As measured, Cl5Sb (P21/c) at ambient pressure has a volume of 27.27 Å³/atom (diffraction).
Task: estimate the r2SCAN+D3(BJ) result for Cl5Sb (P21/c) (under 4 GPa).
Answer: volume per atom 22.9 Å³/atom